We ran hybrid DFT (HSE06) on ZrTa3Pt2Ge4 (Cm) (+1% uniaxial strain along [001], other dimensions held) and found that its density of states within about 0.2 eV of the Fermi level is 0.284 states/eV per atom, its energy relative to the unstrained cell is 1.395 meV/atom and its uniaxial stress, positive in tension is 2.593 GPa.
We ran SevenNet-0+D3(BJ) (machine-learned potential) on C4H8N10O8 (P-1) and found that its volume is 9.9 Å³ per atom. When C4H8N10O8 (P-1) is measured, the volume is 9.79 Å³/atom (296 K, diffraction).
We ran PET-OMat-S (machine-learned potential) on FeSn4 (P4/mcc) (remark: doubtful: it relaxed to a cell whose proportions differ from the given one's by over 8%) and found that its formation energy is 0.03 eV per atom.
We ran hybrid DFT (HSE06) on Au2TlNaI4 (I222, #23) and found that its volume is 39.9 Å³ per atom.
When 36H-carborundum (P3m1, #156) ((0001) biaxial strain, ε∥ = -2.25%, ε⊥ = 0) is calculated with DFT (r2SCAN), the electron effective mass is 0.52 electron masses. Measurements on unstrained SiC (phase not stated) find an electron mass of 0.6 m_e.
We ran DFT (r2SCAN) on Ti6IrBi (Pm-3) (at 6 GPa) and found that its lattice constant a is 5.069 Å, its density is 8.779 g/cm³, its mean distance to the nearest neighbour is 2.490 Å, its shortest distance from Ir to its first shell of neighbours is 2.799 Å, its longest distance from Ir to its first shell of neighbours is 2.799 Å and its change in volume is -3.802 %.
When Al4Co2RhRu (I4/mmm, #139) is calculated with DFT-PBEsol, the bulk modulus is 204 GPa.
We ran rigid-ion Morse (force field) on Sn2TiO6 (P-31m, #162) and found that its elastic constant C44 is 122.6 GPa, its Poisson's ratio (Hill average) is 0.270, its longitudinal speed of sound in a polycrystal is 7.549 km/s, its transverse speed of sound in a polycrystal is 4.235 km/s and its elastic Debye temperature is 625.1 K.